Computed values

1. Mg3Zn2O5(110) [I4/mmm], t_film = 8.5 Å: DFT (PBEsol) calculated band gap 1.80 eV
2. Ga2AlAs3 [Cc]: DFT (PBEsol) volume per atom 22.8 Å³/atom
3. Mg2ZnO3 [Immm], (010) surface, 4.3 Å film: HSE06 hybrid DFT E_vac − E_CBM 2.21 eV
4. GeSiO4 [P21], P-for-O substitution (site 1 of 4), 1-in-16 replacement: DFT-LDA calculated maximum bandgap in the neighbourhood of the Fermi energy 1.649 eV, calculated HOMO-LUMO energy gap ΔE_HL 0.802 eV
5. WTaS2Se2 [P3m1], As-for-Se substitution (next to 3 Ta), 1-in-8 replacement: PBE+D3(BJ) lattice parameter a 3.271 Å, unit-cell edge length c 12.43 Å, mean dopant-site bond length (CN = 3) 2.670 Å, relative change in mean atomic volume -0.550 %
6. Ga5AlAs6 [P3m1], neutral Al vacancy, 48-atom cell: DFT (PBEsol) (remark: doubtful: the moment doesn't fit the electron count, so bands are partly filled on this k-mesh) net spin magnetization integrated over the cell 0.558 μ_B, maximum local spin moment 0.065 μ_B
7. Mg4Se3Te(010) [Cm], t_film = 6.4 Å: DFT (PBEsol) valence band maximum below the vacuum level 5.80 eV
8. Sc2S2Se(100) [I-4m2], t_film = 11.3 Å: DFT-LDA work function 5.86 eV
9. GaAl4Sb5(11-20) [R3m], t_film = 8.7 Å: PBE+D3(BJ) E_vac − E_CBM 4.04 eV
10. anti-CdCl2-type Cs2O(11-20), t_film = 6.2 Å: DFT (PBEsol) E_vac − E_CBM 1.55 eV; vs experiment: Cs2O (R-3m): electron affinity 0.6 eV
11. monoclinic HfO2 [P21/c], (010) surface, 7.8 Å film: PBE0@PBE calculated band gap 4.13 eV; vs experiment: bulk HfO2 (P21/c): band gap 5.9 eV
12. Ti6Ir7Al16 [Fm-3m]: r2SCAN meta-GGA (remark: doubtful) electronic DOS in a window of about ±0.4 eV centered on the Fermi energy 0.429 states/eV per atom
13. MgZnF4 [Cmmm], (100) surface, 6.7 Å film: DFT (PBE) E_surf 0.41 J m-2
14. Cs6Cu2SO [P-3m1]: DFT (PBEsol) ΔH_f -0.37 eV/atom
15. NbSn2Se6 [C2/m]: PBE+D3(BJ) lattice parameter a 13.53 Å, unit-cell parameter b 3.694 Å, unit-cell edge length c 8.959 Å, ρ_calc 6.075 g cm⁻³, mean nearest-neighbour (NN) spacing 2.646 Å, β (conventional cell) 101.0 degrees
16. Zr2CSi [Pmc21], neutral native Si interstitial, pure-element reservoirs, 32-atom supercell: PW91 (remark: doubtful: it includes the strain energy of another functional's geometry) formation enthalpy 2.79 eV
17. Ge2Si3C3Sn2 [P3m1]: DFT (PBEsol) electronic DOS in a window of about ±0.4 eV centered on the Fermi energy 0.095 states/eV per atom
18. MgLiBi [F-43m]: DFT (PBEsol) ΔH_f -0.29 eV/atom
19. Hf, (10-10) film, about 11 Å thick, with Ta for the outermost Hf: DFT (PBE) work function 4.92 eV
20. IrCu [P-6m2], (11-20) surface, 8.0 Å film: DFT (PBEsol) E_surf 2.54 J m-2
21. CdCl2 [R-3m], isolated sheet, thickness 1 layer: r2SCAN+D3(BJ) E_vac − E_CBM 3.79 eV
22. HfZrSi2 [P21/m]: MACE-MPA-0 (machine-learned potential) (remark: without LO-TO splitting) maximum zone-center phonon frequency (no LO-TO splitting) 350 cm^-1
23. Sc2Ge2S5 [P-3m1], sheet, 1 layer: rev-vdW-DF2 E_vac − E_CBM 5.19 eV
24. C54 TiGe2(100) [Fddd], t_film = 3.8 Å: PW91 (remark: doubtful: it includes the strain energy of another functional's geometry) E_surf 1.33 J m-2
25. ZnSb2O4 [P42/mbc], Mn substituting for Zn, 1 in 4: DFT (PBE) lattice parameter a 8.722 Å, unit-cell edge length c 6.091 Å, mean dopant-site bond length (CN = 6) 2.169 Å, relative change in mean atomic volume 0.909 %
26. LiGaS2 [P-3m1]: PET-OMAD-S (machine-learned potential) elastic constant C44 25.09 GPa, Poisson's ratio (Voigt–Reuss–Hill average) 0.265, aggregate compressional wave velocity V_P 5.648 km/s, transverse wave speed c_T in a polycrystalline solid 3.193 km/s, elastic Debye temperature θ_D 417.8 K
27. ZrVAl6 [P4/mmm], neutral Zr monovacancy, pure-element reservoirs, 32-atom supercell: MACE-MPA-0 (machine-learned potential) formation enthalpy 1.98 eV
28. beta-Ga2O3 [C2/m], (100) surface, 11.8 Å film: DFT-LDA valence band maximum below the vacuum level 7.30 eV
29. WMo3N4 [P-3m1], P substituting for N (next to 6 Mo), 1 in 16: DFT (PBEsol) electronic DOS in a window of about ±0.4 eV centered on the Fermi energy 0.414 states/eV per atom
30. Ga3NPAs [Cm], S-for-As substitution, 16.7% S doping: DFT (PBEsol) electronic DOS in a window of about ±0.4 eV centered on the Fermi energy 0.082 states/eV per atom
31. Si5GeSn4 [Cm]: r2SCAN meta-GGA ΔH_f 0.13 eV/atom
32. MoSi4C5 [P3m1]: DFT-LDA (remark: doubtful: the average over energy may be far from the value at the Fermi level itself, and can even change the other way) electronic DOS in a window of about ±0.4 eV centered on the Fermi energy 0.235 states/eV per atom